First-principles data

| Crystal | Space group | Case | Functional | Remark | Result | experimental value |
|---|---|---|---|---|---|---|
| Pd5Cd2Tl | I4/mmm | compare: mixture | LDA | - | volume in LDA 15.77 Å³ per atom; formation energy in LDA -0.339 eV per atom | - |
| Zr6ON2 | Pnnm | (010) face | r2SCAN | - | work function 3.30 eV | - |
| CoSn | P6_3/mmc | - | r2SCAN | - | density 8.53 g/cm³; energy above competing phases 86 meV/atom; cohesive energy 3.91 eV/atom; states at Fermi level 0.51 per eV per atom | - |
| YNiAl2 | Cmcm | (170) face, no spin | PBEsol | - | work function 3.29 eV | - |
| Y4TaN5 | I4 | (001) face | r2SCAN+rVV10 | - | surface energy 1.34 J/m2 | - |
| Heusler ScNi2Ga | - | - | r2SCAN | - | volume 13.4 Å³/atom | volume = 13.67 Å³/atom (diffraction) |
| ThCr2Si2-type YIr2Si2 | - | - | PBEsol | - | energy of formation -1.13 eV/atom | - |
| YMoN2 | Pnma | neutral N vacancy (V_N), N-rich | r2SCAN | - | defect formation energy 2.23 eV | - |
| Gd10S19 | P4_2/n | - | r2SCAN | the magnetic order is undecided | net moment 0.00 μB/atom | - |
| Ba6Sn2O | P21/c | - | r2SCAN+rVV10 | - | bulk modulus 22 GPa | - |
| ScU4N5 | I4/mmm | - | r2SCAN | the magnetic order is undecided | net moment 0.00 μB/atom | - |
| ordered GeTe0.25S0.75 | Pmn2_1 | (210) face | band alignment in G0W0 (on r2SCAN's bands) | - | ionisation energy by G0W0 5.28 eV; electron affinity by G0W0 at the most stable face 4.28 eV | - |
| Ta3GeN | Cmcm | - | r2SCAN | - | bulk modulus 249 GPa | - |
| CaCdSeS | P3m1 | (10-10) face | r2SCAN+rVV10 | - | surface energy 0.56 J/m2 | - |
| parkerite-type Rh3Bi2S2 | - | (001) face | the study of adsorption in BEEF-vdW (on RPBE's structures) | - | spread of the adsorption energy of H over BEEF-vdW's ensemble 0.12 eV; spread of the adsorption energy of S over BEEF-vdW's ensemble 0.25 eV; spread of the adsorption energy of H less that of S over BEEF-vdW's ensemble 0.24 eV | - |
| Sn3Mo15Se19 | P2_1/m | - | r2SCAN | - | density 6.52 g/cm³; energy above competing phases 13 meV/atom; cohesive energy 4.41 eV/atom; states at Fermi level 0.09 per eV per atom | - |
| Sc2S3 | Fddd | carriers: holes, level: amset, length: 16, thickness: 5, oxide: 1, gates: 2, supply: 0.7, off: -8 | DEVSIM, from AMSET on r2SCAN's bands | - | on-current of the p-type transistor 483 μA/μm | - |
| Cu4CdZnSn2S8 | P-42m | - | HSE06 | - | calculated band gap 1.17 eV | - |
| K2Zn2O3 | P2_1/c | - | r2SCAN | - | energy of formation -1.55 eV/atom | - |
| Ga16Sn7OsO32 | Cm | - | r2SCAN | - | volume 14.7 Å³/atom | - |
| Ba2HfS4 | I4/mmm | - | r2SCANh | - | calculated least direct gap 1.88 eV; density 5.00 g/cm³; energy above competing phases -3 meV/atom | - |
| Y2Co2Al | Immm | - | vdW-DF-cx | - | net moment 0.00 μB/atom | - |
| MgCu2-type SrAl2 | Fd-3m | (311) face | r2SCAN | - | work function 3.04 eV | - |
| triple perovskite NaBa3Ir2O9 | P6_3/mmc | - | r2SCAN | - | volume 14.5 Å³/atom | volume = 14.50 Å³/atom (diffraction) |